Simulation summary

Compound; Symmetry; expt.; Theory; Volume [Å³ per atom]
cubic thulium dihydride; -; volume 10.99 Å³/atom (diffraction); r²SCAN; 10.8
manganese rhodium oxide MnRh2O4; Fd-3m, #227; -; HSE; 11.3
copper titanium sulfide Cu4TiS4; I-42m, #121; -; HSE; 17.7
calcium manganese oxide CaMn3O4; Pm-3m, #221; -; r2SCAN+U; 11.6
K3InSb2; Ibam; -; r2SCAN+rVV10; 38.7
magnesium manganese titanium oxide MgMnTi3O8; Pmn2_1, #31; -; r2SCAN+U; 11.7
aluminum monosulfide (AlS); P2/m, #10; -; r²SCAN; 23.6
LuTe; P63/mmc; LuTe (Fm-3m): volume 26.48 Å³/atom (diffraction); r2SCAN+rVV10; 27.1
rubidium copper oxide RbCuO; R-3c, #167; RbCuO (I4/m): volume 22.12 Å³/atom (diffraction); r2SCAN+U; 23.1
protactinium beryllium boride Pa2BeB10; Pbam, #55; -; r²SCAN; 9.4
Ti3O5; C2/m; Ti3O5 (Cmcm): volume 10.77 Å³/atom (diffraction); r2SCAN+U; 11.2
potassium thallium oxide KTl5O3; P2/m, #10; -; r²SCAN; 24.1
bismuth mercury oxide Bi2HgO4; C2/m, #12; -; r2SCAN+rVV10; 16.4
SiB2O5; P3121; -; r²SCAN; 10.7
Be4AlSbTe4; R3m; -; r2SCAN+rVV10; 23.9
KTe2O6; C2/m, #12; volume 14.34 Å³/atom (diffraction); r²SCAN; 14.5
K2Cu3Se3; C2/m; -; r2SCAN+rVV10; 22.7
zirconium nitride Zr7N6; R-3, #148; -; r²SCAN; 13.0
Rh2TeO6; P4_2/mnm, #136; -; r²SCAN; 10.9
intermetallic NbZn2; P6_3/mmc, #194; -; r²SCAN; 14.8
titanium tungsten oxide TiWO5; Cm, #8; -; r2SCAN+U; 13.2
zinc tin oxide ZnSnO2; Pca2_1, #29; -; r2SCAN+rVV10; 15.8
B6O7N5H11; P-1, #2; -; HSE06+D3; 8.5
ordered Ba0.5Ca0.5LaOF3; R3m, #160; -; r²SCAN; 16.2
Cu2AuPSe4; I-42m, #121; -; r²SCAN; 21.6
magnesium gold aluminum sulfide MgAuAlS3; R3m, #160; -; HSEsol; 20.9
ordered ReSe0.5S1.5; P-1, #2; -; vdW-DF-cx; 18.8
thulium sulfide Tm3S4; Cmmm, #65; -; r2SCAN+rVV10; 22.3
copper zinc gold iodide CuZnAuI4; I-4, #82; -; r2SCAN+rVV10; 32.0
gadolinium gold oxide GdAu3O6; P-3m1, #164; -; r²SCAN; 14.4
MgV2S4; Pnnm; -; r²SCAN; 17.1
lithium indium phosphide Li3InP2; I-42d, #122; -; HSE; 17.9